Calculated properties

We ran r2SCAN on O2Zr3 (P-3m1, No. 164) and found that its atomic volume is 14.5 Å³ per atom.

When MoSSe (P3m1, No. 156) is calculated with r2SCAN+rVV10, the atomic volume is 19.3 Å³ per atom.

When Pd18P23S13 (P1) is calculated with r2SCAN, the atomic volume is 18.1 Å³ per atom.

We ran PBEsol on HTe4V5 (I4/m, No. 87) and found that its atomic volume is 17.8 Å³ per atom.

We ran r2SCAN on CGaSc2 (P6_3/mmc, No. 194) and found that its atomic volume is 17.2 Å³ per atom.

When PbAl2Si2O8 (P-3) is calculated with r2SCAN, the atomic volume is 13.8 Å³ per atom.

When Nd2O7Ti2 (Fd-3m, No. 227) is calculated with r2SCAN+U, the atomic volume is 12.5 Å³ per atom. Measurements on Nd2O7Ti2 (P21) find a volume of 12.25 Å³/atom (diffraction).

We ran r2SCAN on AlHfScZr (Pmmm, No. 47) and found that its atomic volume is 20.6 Å³ per atom.